Computed values

compound	space group	case	functional	remark	result	measured
Ti2Sr2BaO7	I4/mmm	-	HSE06 hybrid DFT	-	formation energy per atom -3.19 eV per atom	-
pyrochlore Hf2Y2O7	Fd-3m	gap: own, wavelength: 589, thickness: 500	r²SCAN with independent particles and PBE0's gap, where absorption reaches 1 per μm	0.90 eV above the gap	optical absorption edge taken at α = 1 μm⁻¹ 6.44 eV	-
Y2CoAl8	P4/mmm	-	r²SCAN, from the Fermi surface	-	average plasma frequency 4.50 eV	-
Fe2Ti2O7	P-1	-	r²SCAN+U	-	calculated density 4.60 g/cm3; signed distance to the hull of all other phases (positive above) 29 meV atom⁻¹	-
Cd4HgTe5	I-4	(312) slab	r²SCAN+rVV10	-	E_surf 0.35 J/m^2	-
Mn8H5	P-4m2	-	r2SCAN meta-GGA	-	calculated density 6.12 g/cm3; signed distance to the hull of all other phases (positive above) -2 meV atom⁻¹; cohesive energy of the solid 2.93 eV per atom; N(E_F) 0.23 per eV per atom	-
In3ScS6	R3	-	r2SCAN meta-GGA	-	static dielectric constant 19.9	-
Ba3BO3As	P6_3/mmc	-	r²SCAN0	-	mean atomic volume 22.9 Å^3/atom	volume 22.50 Å³/atom (diffraction)
HgAg2SiSe2S2	C2	-	G0W0 from r²SCAN	-	G0W0 onset of fast impact ionisation for electrons 6.57 eV; one-shot GW band gap adopted for the impact-ionization rate calculation 1.30 eV; fast impact ionisation onset E_onset for holes (G₀W₀) 4.7 eV; G0W0 quasiparticle lifetime of electrons 15 eV above the conduction band minimum 0.70 fs	-
Zn3SeS2	Cc	temperature: 900, bands: hse06, carriers: holes, doping: 19	AMSET without the carriers' screening of phonons (r²SCAN's bands fitted to HSE06's, without spin-orbit coupling)	-	thermoelectric power from AMSET for 10¹⁹ holes/cm³ at 900 K 540 uV/K; AMSET-calculated p-type power factor maximized over carrier concentration at 900 K 19.7 μW/(cm K²); (S²σ)_max for hole doping along the highest-PF axis (AMSET, T = 900 K) 21.0 μW/(cm K²); best-to-worst-axis S²σ ratio at 900 K from AMSET, at the hole concentration that maximises the best-axis S²σ 1.2; peak p-type ZT at 900 K with an assumed lattice thermal conductivity 1.03	-
pyrochlore Lu2V2O7	Fd-3m	temperature: 300	Boltzmann equation in the hybrid HSE06	-	mean frequency-normalised phonon linewidth at 300 K from HSE06 Boltzmann transport 18.56 %	-
SrNbO3	Pnma	(001) surface	r2SCAN meta-GGA	-	E_surf 1.44 J/m^2	-